As measured, In3P2Sb (alloy, F-43m) has a highest zone-centre phonon of 295 cm⁻¹ (film, room-temperature Raman scattering). According to SevenNet-l3i5 (machine-learned potential), In3P2Sb [I-4m2, tetragonal] (remark: without LO-TO splitting) has a highest-frequency Γ mode without LO–TO splitting of 318 cm^-1.

At the PBEsol level, MgGaInO4 [R3m, rhombohedral] (-1.5% biaxial strain in the (0001) plane) (remark: without LO-TO splitting) shows a highest-frequency Γ mode without LO–TO splitting of 647 cm^-1.

In experiments on Sb2O3 (Pccn), the highest zone-centre phonon is 683.3 cm⁻¹ (powder, Raman). At the rev-vdW-DF2 level, antimony trioxide [Fd-3m, cubic] (remark: without LO-TO splitting) shows a highest-frequency Γ mode without LO–TO splitting of 677 cm^-1.

At the PBEsol level, Li4PCl [R-3m, rhombohedral] (remark: without LO-TO splitting) shows a highest-frequency Γ mode without LO–TO splitting of 479 cm^-1.

At the MACE-MPA-0 (machine-learned potential) level, Au3Rh3Mn2 [P-4m2, tetragonal] (remark: without LO-TO splitting) shows a highest-frequency Γ mode without LO–TO splitting of 201 cm^-1.

In the lab, HgTe (zinc blende, F-43m) shows a highest zone-centre phonon of 116 cm⁻¹ (film, 1.5 K, resonant Raman scattering). At the r²SCAN level, mercury telluride [P3_221, trigonal] (+2% biaxial strain in the (0001) plane) (remark: without LO-TO splitting) shows a highest-frequency Γ mode without LO–TO splitting of 181 cm^-1.

According to PBEsol, a sheet of InScSTe2 (-2% biaxial strain in its plane) (remark: without LO-TO splitting) has a highest-frequency Γ mode without LO–TO splitting of 295 cm^-1.

According to PBE+D3(BJ), Ga2TeSe [P-6m2, hexagonal] (at 8 GPa) (remark: without LO-TO splitting) has a highest-frequency Γ mode without LO–TO splitting of 336 cm^-1.

Experimentally, unstrained AlP (zincblende, F-43m) has a zone-centre TO phonon of 54.5 meV. According to GFN1-xTB (tight binding), zinc-blende aluminum phosphide [F-43m, cubic] (+3.38% shear strain between [110] and [001]) (remark: without LO-TO splitting) has a highest-frequency Γ mode without LO–TO splitting of 379 cm^-1.

At the PBEsol level, SnHfSr2O6 [I4/m, tetragonal] (remark: without LO-TO splitting) shows a highest-frequency Γ mode without LO–TO splitting of 787 cm^-1.

According to PBEsol, Ga3AsSb2 [I-4m2, tetragonal] (+1.2% uniaxial strain along [001]) (remark: without LO-TO splitting) has a highest-frequency Γ mode without LO–TO splitting of 237 cm^-1.

At the PET-OMAD-S (machine-learned potential) level, an atomically thin sheet of germanium (remark: without LO-TO splitting) shows a highest-frequency Γ mode without LO–TO splitting of 324 cm^-1.

According to optB86b-vdW, 1T-HfSe2 [P-3m1] (-1.5% biaxial strain in the (0001) plane) (remark: without LO-TO splitting) has a highest-frequency Γ mode without LO–TO splitting of 223 cm^-1.

At the PET-OMat-S+D3(BJ) (machine-learned potential) level, SnGe5N8 [R-3m, rhombohedral] (remark: without LO-TO splitting) shows a highest-frequency Γ mode without LO–TO splitting of 790 cm^-1.

At the optB88-vdW level, PbInAsI2 [P-6m2, hexagonal] (remark: without LO-TO splitting) shows a highest-frequency Γ mode without LO–TO splitting of 238 cm^-1.

At the PBE level, PbZrCa2O6 [P4/mmm, tetragonal] (remark: without LO-TO splitting) shows a highest-frequency Γ mode without LO–TO splitting of 774 cm^-1.

At the SevenNet-l3i5 (machine-learned potential) level, Sn4ZnS5 [I4/mmm, tetragonal] (remark: without LO-TO splitting) shows a highest-frequency Γ mode without LO–TO splitting of 298 cm^-1.

According to MACE-MPA-0 (machine-learned potential), ScNbIr6B [F-43m] (remark: without LO-TO splitting) has a highest-frequency Γ mode without LO–TO splitting of 651 cm^-1.

At the PBEsol level, Li6NBr3 [Fm-3m, cubic] (at 8 GPa) (remark: without LO-TO splitting) shows a highest-frequency Γ mode without LO–TO splitting of 787 cm^-1.

At the PET-OMat-S (machine-learned potential) level, ZnCdMg2O4 [P3m1, trigonal] (+2% biaxial strain in the (11-20) plane, other dimensions held) (remark: without LO-TO splitting) shows a highest-frequency Γ mode without LO–TO splitting of 576 cm^-1.

At the Stillinger-Weber (force field) level, Hg5Se4Te [I-4m2] (remark: without LO-TO splitting) shows a highest-frequency Γ mode without LO–TO splitting of 213 cm^-1.

At the LDA level, beta-lithium nitride (+0.75% biaxial strain in the (10-10) plane) (remark: without LO-TO splitting) shows a highest-frequency Γ mode without LO–TO splitting of 628 cm^-1.

In experiments on unstrained AlAs (zinc blende, F-43m), the highest zone-centre phonon is 363 cm⁻¹ (Raman). According to SevenNet-l3i5+D3(BJ) (machine-learned potential), WZ aluminum arsenide (-3% biaxial strain in the (10-10) plane, other dimensions held) (remark: without LO-TO splitting) has a highest-frequency Γ mode without LO–TO splitting of 388 cm^-1.

At the CHGNet 0.3.0 (machine-learned potential) level, AlLuBi2O6 [P4/mmm, tetragonal] (remark: without LO-TO splitting) shows a highest-frequency Γ mode without LO–TO splitting of 815 cm^-1.